Formula; Symmetry; Case; Method; Remark; Result; measured
antiperovskite SnYb3O; -; -; r²SCAN+rVV10; -; volume 21 Å^3/atom; volume 22.63 Å³/atom (diffraction)
Ni2HfCe; #38; -; r2SCAN; -; formation enthalpy -0.3 eV per atom; -
FeCaB; #129; -; r²SCAN+rVV10; the magnetic order is undecided; "largest atom-resolved magnetic moment 1.16 μB; saturation magnetisation μ_0M_s 0.23 T; magnitude of the spin polarisation of the Fermi-level density of states 78 %; energy advantage of parallel spin alignment over the best alternative arrangement 4 meV per magnetic atom"; -
IrCa4O6; #167; -; r2SCAN; -; "mass per unit volume 5.32 g/cm^3; energy relative to competing phases 30 meV/atom; cohesion energy 5.55 eV per atom; density of states at the Fermi level 0.07 per eV per atom"; -
ZnIn2Te4; I-4; -; r²SCAN+rVV10; -; volume 34 Å^3/atom; -
Ti8O13; #148; -; G0W0 from r²SCAN; -; "calculated minimum direct band gap (G0W0+SOC) 0.57 eV; calculated direct QP gap minus fundamental QP gap (G_0W_0, SOC included) 0.08 eV"; -
trilithium tantalate (Li3TaO4); #13; -; HSE06; -; volume 9 Å^3/atom; Li3TaO4 (C2/c): volume 9.43 Å³/atom (293 K, diffraction)
InScTe3; #160; -; r2SCAN; -; "G 14 GPa; Young's modulus 35 GPa"; -
Y2MnFeO6; P21/c; -; r²SCAN+U; -; volume 11 Å^3/atom; -
MnNi6Al; P4/mmm; (100) surface; r2SCAN; -; surface formation energy 2.4 J/m^2; -
ordered BeSe0.5S0.5; #115; (112)-oriented surface; r2SCAN; -; "ionization potential (semilocal DFT) 6.34 eV; EA (semi-local DFT) 3.37 eV"; -
ZrSb12O20; #197; (211)-oriented surface; r2SCAN; perhaps lowered by a distortion; surface formation energy 0.2 J/m^2; -
BeMgTe2; #122; (102)-oriented surface; r²SCAN+rVV10; -; E_vac − E_VBM 5.8 eV; -
rock-salt rubidium iodide; #225; -; r2SCAN; -; "mass per unit volume 3.48 g/cm^3; energy relative to competing phases -284 meV/atom; cohesion energy 2.73 eV per atom"; density 3.55 g/cm³ (NaCl type), cohesive energy 515 kJ/mol, or 2.67 eV per atom (heats of formation)
NiHo6Se5; #12; (10-1)-oriented surface, spin-unpolarized; r2SCAN; -; electron work function 3.0 eV; -
In2MnI8; #15; -; r²SCAN+U+rVV10; -; formation enthalpy -0.7 eV per atom; -
AgAsTeO6; #163; -; r2SCAN; -; volume 13 Å^3/atom; -
CdNaRbO2; #12; -; AFQMC on the volume (with the RPA's size correction); -; "volume from auxiliary-field quantum Monte Carlo 17.58 Å^3/atom; relative change in cell volume on going from DFT to auxiliary-field QMC -1.1 %; auxiliary-field QMC bulk modulus B 39.9 GPa"; -
GaCr2; #139; -; r2SCAN; -; formation enthalpy -0.1 eV per atom; -
spinel Mn ferrite; #227; -; r²SCAN+U; -; bulk modulus B 172 GPa; bulk modulus 185 GPa (spinel)
Si3As4; #121; -; r2SCAN; -; "mass per unit volume 4.17 g/cm^3; energy relative to competing phases 66 meV/atom; cohesion energy 3.69 eV per atom"; -
ThB2C2; #127; (111)-oriented surface; r2SCAN; -; surface formation energy 1.5 J/m^2; -
zinc aluminum sulfide (ZnAl2S4); #227; -; AFQMC on cohesion (against r²SCAN); -; change in cohesive energy on going from DFT to auxiliary-field QMC 0.09 eV per atom; -
fresnoite-type V3Cs2O8; -; -; derived from the RPA on the spins' coupling (on r²SCAN+U's orbitals); too small to rank the orders; E_FM − E_AFM for the lowest antiparallel configuration (RPA) 0.0 meV per magnetic atom; -